With r2SCAN+D3, we obtain for InI (Cmcm) a mean atomic volume of 36 Å³ per atom. In experiments on it, the volume is 37.35 Å³/atom (diffraction).